First-principles data

Task: estimate the DFT (PBEsol) result for Fe1 Pb1 Sn1 (Ima2, orthorhombic).
Answer: calculated bandgap 0.00 eV

Task: estimate the DFT (r2SCAN) result for the (100) face of Cu1 K2 S4 V1 (Fddd, orthorhombic) (t_film = 5.3 Å).
Answer: conduction band minimum below the vacuum level 3.55 eV

Q: What does DFT (PBEsol) give for the (001) face of Mn1 Pt6 Ti5 (Immm, orthorhombic) (t_film = 5.9 Å) (remark: doubtful)?
A: The E_surf is 2.38 J/m^2.

Q: What does DFT (r2SCAN) give for the neutral V(O) defect in O6 Rh2 Sr1 (P-31m, trigonal) (27-site supercell, all Δμ = 0 relative to the elemental phases)?
A: The defect formation energy is 1.94 eV.

Task: estimate the DFT (r2SCAN) result for Hf substituting for Ga in FeCo2Ga (Fm-3m) (1 in 8).
Answer: DOS within ~0.4 eV of EF 0.427 states/eV per atom, spin polarization near EF -13.02 %, net μ_spin per cell 41.56 Bohr magnetons and largest single-site spin moment (m_max) 3.022 Bohr magnetons

Task: estimate the DFT (r2SCAN) result for In5P2As3 (C2).
Answer: hole conductivity effective mass (directional harmonic mean) 0.083 m_0

Q: What does PET-OMAD-S (machine-learned potential) give for the (110) face of Rh1 Ta1 Zr2 (P4/mmm, tetragonal) (t_film = 9.3 Å)?
A: The E_surf is 1.70 J/m^2.

Task: estimate the hybrid DFT (HSE06) result for ordered GeS0.25Se0.75 (Pm, monoclinic).
Answer: calculated maximum bandgap in the neighbourhood of the Fermi energy 1.468 eV and calculated HOMO-LUMO gap 1.468 eV
In the lab, GeS0.25Se0.75 (alloy, Pnma) shows a band gap of 1.27 eV (nanostructure, diffuse reflectance).

Task: estimate the r2SCAN+rVV10 result for the (101) face of Co8 Sn1 (I4/mmm, tetragonal) (t_film = 9.7 Å).
Answer: workfunction 4.22 eV

Q: What does DFT (r2SCAN) give for the (001) surface of GdRuO4 (P21/c) (7.2 Å film) (remark: not the ground state; doubtful: the run may have ended in a false, metastable or unconverged electronic or spin state)?
A: The VBM depth below vacuum is 4.72 eV.

Task: estimate the PBEsol+DMFT result for the Fe(Pt) defect in Bi1 Hf6 Pt1 (Pm-3, cubic) (1 in every 4 substituted).
Answer: largest lasting magnetic moment of any d shell in the paramagnetic regime 1.415 Bohr magnetons and largest instantaneous d-electron local moment 2.256 Bohr magnetons

Task: estimate the DFT (r2SCAN) result for C2 Ge2 Si3 (Cm, monoclinic).
Answer: DOS within ~0.4 eV of EF 0.131 states/eV per atom